Simulation summary

r2SCAN gives Sr2ClF3 [P-3m1] a r2SCAN-calculated ε_inf of 2.55.
r2SCAN gives Y2BaF8 [C2/m] a r2SCAN-calculated ε_inf of 2.45.
r2SCAN gives TiRb2Sb2S6 [P-1] a r2SCAN-calculated ε_inf of 9.95.
r2SCAN predicts that BeK3H5 [P6_3mc] has a r2SCAN-calculated ε_inf of 2.65.
r2SCAN predicts that chalcopyrite AlCuTe2 has a r2SCAN-calculated ε_inf of 8.50.
r2SCAN gives Au2HgS2 [C2/m] a r2SCAN-calculated ε_inf of 7.27.
r2SCAN predicts that Li2SrSiS4 [I-42m] has a r2SCAN-calculated ε_inf of 4.37.
r2SCAN gives Ba2NI [R-3m] a r2SCAN-calculated ε_inf of 5.43.
r2SCAN predicts that LaPbNaF6 [P3] has a r2SCAN-calculated ε_inf of 2.75.
r2SCAN gives Be3SrO4 [P-62c] a r2SCAN-calculated ε_inf of 2.98.
r2SCAN predicts that merwinite (MgCa3Si2O8) has a r2SCAN-calculated ε_inf of 3.04.
r2SCAN gives chalcopyrite GaCuTe2 a r2SCAN-calculated ε_inf of 11.71. Experiment gives it an electronic permittivity of 8 (chalcopyrite, from refractive index squared).
r2SCAN gives AlPO4 [P-421c] a r2SCAN-calculated ε_inf of 1.78. Experimentally, AlPO4 (P3221) has an electronic permittivity of 2.32 (in the basal plane, optical value quoted from Weber's handbook).
r2SCAN gives cubic perovskite HfSrO3 a r2SCAN-calculated ε_inf of 4.06.
r2SCAN gives Zn4Si2O7(OH)2·H2O [Imm2] a r2SCAN-calculated ε_inf of 2.68.
r2SCAN predicts that TiLi2O3 [Immm] has a r2SCAN-calculated ε_inf of 4.93.